Simulation summary

Formula; Symmetry; Case; Method; Remark; Maximum zone-center phonon frequency (no LO-TO splitting) [cm-1]; measured
Cu2SeTe; #187; +0.8% uniaxial strain parallel to [0001]; PBEsol; without LO-TO splitting; 185; -
Sb2STe2; #160; (0001) biaxial strain, ε = -0.5%; PET-MAD-S 1.6+D3(BJ) (machine-learned potential); without LO-TO splitting; 237; -
InYN2; #166; at a pressure of 4.5 GPa; PBEsol; without LO-TO splitting; 562; -
Ti5HfC3N3; #8; -; GFN1-xTB (tight binding); without LO-TO splitting; 651; -
Al3LaO6; #146; -; PBE; without LO-TO splitting; 724; -
HfSiO4; P-4m2; -; PBE; without LO-TO splitting; 752; HfSiO4 (I41/amd): highest zone-centre phonon 1018 cm⁻¹ (Raman spectroscopy)
indium(II) selenide (InSe); #140; -; PET-OMAD-S (machine-learned potential); without LO-TO splitting; 230; InSe (gamma (layered), R3m): highest zone-centre phonon 227 cm⁻¹ (Raman)
MoTi; #65; +3% uniaxial strain parallel to [001]; EAM (force field); "doubtful: it relaxed to a cell whose proportions differ from the given one's by over 8%; without LO-TO splitting"; 268; -
delafossite silver chromium dioxide; #166; -; PBEsol; without LO-TO splitting; 519; -
rutile germanium oxide; -; (001) biaxial strain, ε = +2.4%; PBE; without LO-TO splitting; 749; unstrained GeO2 (rutile-type, P42/mnm): highest zone-centre phonon 873 cm⁻¹ (300 K, micro-Raman spectroscopy)
diamond-cubic Ge; Fd-3m; -; PBEsol; without LO-TO splitting; 285; highest zone-centre phonon 300.5 cm⁻¹ (diamond cubic, 300 K, micro-Raman spectroscopy)
tricalcium diphosphide (Ca3P2); #164; -2% uniaxial strain parallel to [11-20]; PBEsol; without LO-TO splitting; 280; -
AsGaS2Te; Imm2; -; PET-MAD-S 1.6 (machine-learned potential); "doubtful: it relaxed to a cell whose proportions differ from the given one's by over 8%; without LO-TO splitting"; 346; -
AlIn2As3; #119; -3% uniaxial strain parallel to [110]; MACE-MPA-0 (machine-learned potential); without LO-TO splitting; 324; -
WTe2; -; sheet, +2% biaxial strain in its plane; PET-OMAD-S (machine-learned potential); without LO-TO splitting; 238; -
In2BaP2; #194; -; PET-MAD-S 1.6 (machine-learned potential); without LO-TO splitting; 270; -
Sr2TiSnO6; P4/mmm; on the lattice of Ba2TiSnO6; PBE; without LO-TO splitting; 700; -
MgSnN2; P3m1; at 20 GPa; PBEsol; without LO-TO splitting; 725; -
Sn2CGe; #115; at a pressure of 4 GPa; PET-OMat-S (machine-learned potential); without LO-TO splitting; 469; -
TlCu3HfSe4; P-43m; -; PBEsol; without LO-TO splitting; 282; -
zirconium(IV) selenide (ZrSe2); -; freestanding sheet, uniaxial Δa/a_0 = +2.4% at fixed transverse dimensions, with a the shortest lattice vector; MACE-MPA-0 (machine-learned potential); without LO-TO splitting; 230; -
InPOF5; C2/m; -; SevenNet-0 (machine-learned potential); without LO-TO splitting; 861; -
defect chalcopyrite mercury indium selenide; -; -; r2SCAN; without LO-TO splitting; 214; -
Sc2YN3; #164; +0.8% uniaxial strain parallel to [1-100]; PBE; without LO-TO splitting; 598; -
zirconium monosilicide (ZrSi); #65; -; PET-OMat-S (machine-learned potential); without LO-TO splitting; 339; -
YB6; Pm-3m; -; LDA; without LO-TO splitting; 1386; -
WZ indium(III) phosphide; -; +1.6% uniaxial strain parallel to [1-100]; Vashishta (force field); without LO-TO splitting; 354; unstrained InP (zinc blende (B3), F-43m): highest zone-centre phonon 306.9 cm⁻¹ (confocal micro-Raman)
MoWS3Se; #156; (0001) biaxial strain, ε = +3%; PBE+D3(BJ); without LO-TO splitting; 430; -
wurtzite CdS; P63mc; +1% uniaxial strain along [11-20]; MACE-MPA-0+D3(BJ) (machine-learned potential); without LO-TO splitting; 289; CdS (F-43m): highest zone-centre phonon 246 cm⁻¹ (film, 4.1 nm, 100 K, in situ resonant Raman)
Cu2O; Pn-3m; -; PBE+U; without LO-TO splitting; 589; highest zone-centre phonon 605 cm⁻¹ (cuprite, single crystal, infrared reflectance with Kramers-Kronig transformation)
TcReO6; #123; -; optB88-vdW; without LO-TO splitting; 890; -
2H-WSSe; -; (0001) biaxial strain, ε = -1%; PET-OMat-S+D3(BJ) (machine-learned potential); without LO-TO splitting; 422; WSSe (Janus 2H-type monolayer, P3m1): highest zone-centre phonon 420 cm⁻¹ (monolayer, 298 K, Raman)